First-principles data

formula & symmetry & system & functional & remark & result & experimental value \\
\hline
Ti$_{2}$WMoS$_{2}$Se$_{6}$ & No. 25 & +2% biaxial strain in the (010) plane & r2SCAN+D3(BJ) & - & lowest optical phonon at the zone centre (negative if imaginary) 22.42 cm⁻¹ & - \\
Co$_{2}$AlSi$_{2}$ & No. 164 & - & r2SCAN & - & resistivity from phonons at 300 K (in the basal plane) 7.452 μΩ cm; resistivity from phonons at 300 K (along c) 10.96 μΩ cm; electron-phonon coupling constant λ 0.164; electrons' mean free path at 300 K 18.35 nm & - \\
YAgAs & No. 187 & - & r2SCAN & - & volume 21 Å³/atom & - \\
MgZr2Ir3 & P4/mmm & - & PET-OMAD-S (machine-learned potential) & doubtful: the cell is unstable against strain in DFT & elastic constant C11 187.3 GPa; elastic constant C12 226.2 GPa; elastic constant C13 113.0 GPa; elastic constant C33 255.6 GPa; elastic constant C44 75.26 GPa & - \\
Mg3Cu2Tl & P4/mmm & - & HSE06 & - & bulk modulus 52 GPa & - \\
LuBrI$_{2}$ & No. 11 & on the lattice of LaBrI2 & DD-RSH-CAM+SOC & - & calculated smallest direct gap 3.384 eV & - \\
ZnAlBTe$_{4}$ & No. 82 & - & SevenNet-0 (machine-learned potential) & - & volume 29 Å³/atom & - \\
Ca$_{2}$Cd$_{2}$ZnTe$_{5}$ & No. 160 & - & PBEsol & - & hole mass (harmonic mean over directions) 0.368 m_e & - \\
YGaTe$_{2}$ & No. 38 & - & r2SCAN & doubtful: this method may have relaxed the cell to another structure than the given one & volume 27 Å³/atom & - \\
BaSrSb2O4Cl2 & Amm2 & - & GAM & - & mean electron effective mass 0.84 m_e & - \\
CaCdO$_{2}$ & No. 152 & on the lattice of SrCdO2 & r2SCAN & - & mean distance to the nearest neighbour 2.262 Å; mean distance from the Ca site to its 4 nearest neighbours 2.345 Å & - \\
CoPt2Al4 & R-3m & -1.2% biaxial strain in the (0001) plane & PBEsol & - & lowest optical phonon at the zone centre (negative if imaginary) 85.56 cm⁻¹ & - \\
SrCd$_{2}$O$_{3}$ & No. 71 & - & r2SCAN+D4 & - & formation energy -1.8 eV/atom & - \\
fluorite TiO$_{2}$ & - & - & LDA+U & - & lowest optical phonon at the zone centre (negative if imaginary) 98.32 cm⁻¹ & - \\
V$_{3}$Rh & No. 223 & - & mBEEF & - & volume 13 Å³/atom & volume 13.54 Å³/atom (diffraction) \\
YMgPd$_{6}$ & No. 123 & - & r2SCAN & - & formation energy -0.7 eV/atom & - \\